{"compound": "La₂OF₄", "space_group": "No. 9", "method": "DFT-r2SCAN", "net spin moment [μB/atom]": 0.00}
{"compound": "Ba₄Mo₉S₂₂", "space_group": "No. 1", "method": "r2SCAN+rVV10", "enthalpy of formation [eV atom⁻¹]": -1.28}
{"compound": "Ba₂LaAl₂NbO₉", "space_group": "No. 164", "system": "compare: mixture", "method": "PBEsol against the same mixture", "PBEsol energy relative to the mixture of competing phases [meV/atom]": 23}
{"compound": "Fr₂AgTaS₄", "space_group": "No. 70", "method": "HSEsol", "mean atomic volume [Å^3/atom]": 33.2}
{"compound": "Ba₃Tm₂W₂O₁₂", "space_group": "No. 115", "method": "DFT-PBE", "enthalpy of formation [eV atom⁻¹]": -2.91}
{"compound": "gadolinium nickelate", "space_group": "No. 62", "method": "DFT-r2SCAN", "calculated band-gap energy [eV]": 0.00}
{"compound": "lanthanum sulfide chloride", "space_group": "No. 62", "lab value": "LaSCl (Pbcm): volume 28.01 Å³/atom (diffraction)", "method": "DFT-r2SCAN", "mean atomic volume [Å^3/atom]": 25.1}
{"compound": "ErTmN₂", "space_group": "No. 166", "method": "r2SCAN+rVV10", "remark": "4f moments left out", "net spin moment [μB/atom]": 0.00}
{"compound": "La₂Mn₂SiO₇", "space_group": "No. 113", "method": "DFT-HSE06", "maximum local magnetic moment [μB]": 3.86, "saturation magnetization [T]": 0.00, "ferromagnetic stabilization energy relative to the lowest competing magnetic order [meV per magnetic atom]": -69}
{"compound": "K3AgSnS4", "space_group": "P21", "method": "DFT-r2SCAN", "enthalpy of formation [eV atom⁻¹]": -0.96}
{"compound": "hafnium disulfide", "space_group": "No. 186", "method": "r2SCAN+rVV10", "net spin moment [μB/atom]": 0.00}
{"compound": "TiTa2C2", "space_group": "R-3m", "method": "r2SCAN+rVV10", "mean atomic volume [Å^3/atom]": 12.3}
{"compound": "Cs₂Zn(SeO₃)₂", "space_group": "No. 166", "method": "DFT-HSE06", "calculated direct gap Eg^dir [eV]": 5.94}
{"compound": "vanadium(III) chloride", "space_group": "No. 15", "method": "r2SCAN+U+rVV10", "maximum local magnetic moment [μB]": 1.68, "saturation magnetization [T]": 0.00, "ferromagnetic stabilization energy relative to the lowest competing magnetic order [meV per magnetic atom]": -59}
{"compound": "HfPd", "space_group": "Cmcm", "method": "DFT-PBE", "net spin moment [μB/atom]": 0.00}
{"compound": "CdSi₄P₄Cl₂", "space_group": "No. 164", "method": "r2SCAN+rVV10", "calculated band-gap energy [eV]": 0.85}
{"compound": "K₃ReO₅", "space_group": "No. 148", "method": "DFT-r2SCAN", "enthalpy of formation [eV atom⁻¹]": -1.75}
{"compound": "Na6NiCl8", "space_group": "Fm-3m", "method": "r2SCAN+U", "shear modulus of elasticity [GPa]": 15.4, "E [GPa]": 38}
{"compound": "Rb₂Te₂", "space_group": "No. 10", "method": "DFT-HSE06", "calculated band-gap energy [eV]": 1.28}
{"compound": "LaCu3Mn4O12", "space_group": "P1", "method": "DFT-r2SCAN", "calculated band-gap energy [eV]": 0.08}
{"compound": "GaPO4", "space_group": "Cmm2", "lab value": "GaPO4 (P3121): volume 12.74 Å³/atom (293 K, diffraction)", "method": "DFT-r2SCAN", "mean atomic volume [Å^3/atom]": 22.1}
{"compound": "strontium hexafluorotitanate", "space_group": "No. 225", "system": "element: K", "method": "r2SCAN+U", "calculated bandgap of the K-filled structure [eV]": 1.97}
{"compound": "KSbS3", "space_group": "C2/c", "method": "r2SCAN+rVV10", "ρ_calc [g cm⁻³]": 2.87, "E_coh per atom [eV atom⁻¹]": 3.15}
{"compound": "Ir₂NiSi", "space_group": "No. 62", "method": "DFT-PBE", "mean atomic volume [Å^3/atom]": 13.3}